Calculated properties

PET-OMat-S (machine-learned potential) run on Ni3Sn4 in C2/m finished: volume per atom = 18.2 Å³ per atom [experiment: volume = 17.86 Å³/atom (diffraction)]
PBE+D3(BJ) run on PbTiCl3I3 in P3 finished: volume per atom = 33.9 Å³ per atom
PW91 run on In2BAs3 in Imm2 finished: volume per atom = 23.9 Å³ per atom
vdW-DF-C09 run on In3Ga2N5 in Cm finished: volume per atom = 14.1 Å³ per atom
PET-OMat-S (machine-learned potential) run on Ga4Sb3P in P-43m finished: volume per atom = 27.6 Å³ per atom
PBEsol run on titania in P3221 finished: volume per atom = 19.7 Å³ per atom [experiment: TiO2 (P42/mnm): volume = 10.41 Å³/atom (diffraction)]
PBEsol run on Nb2AsP in Pmm2 finished: volume per atom = 16.3 Å³ per atom
PBE run on ZrSnSe4 in Imma finished: volume per atom = 27.7 Å³ per atom
rigid-ion Morse (force field) run on theta-Al2O3 in C2/m finished: volume per atom = 8.9 Å³ per atom [experiment: volume = 9.37 Å³/atom (diffraction)]
PET-OMat-S (machine-learned potential) run on SnGeSi4 in P3m1 finished: volume per atom = 23.3 Å³ per atom
PET-OMat-S (machine-learned potential) run on Sc3InN4 in Pm-3m finished: volume per atom = 11.9 Å³ per atom
MACE-MPA-0 (machine-learned potential) run on silver copper sulfide in Cmcm (remark: doubtful: it relaxed to a cell whose proportions differ from the given one's by over 8%) finished: volume per atom = 19.6 Å³ per atom [experiment: volume = 18.00 Å³/atom (diffraction)]
PBEsol run on Rb3Ge3BrCl2I6 in Cm finished: volume per atom = 36.3 Å³ per atom
SevenNet-l3i5+D3(BJ) (machine-learned potential) run on SrBiS2F in P4/nmm finished: volume per atom = 22.5 Å³ per atom [experiment: volume = 22.98 Å³/atom (300 K, diffraction)]
PBE run on Al2PAs in C2 finished: volume per atom = 22.1 Å³ per atom
rev-vdW-DF2 run on W3MoS4Te3Se in Pm finished: volume per atom = 21.1 Å³ per atom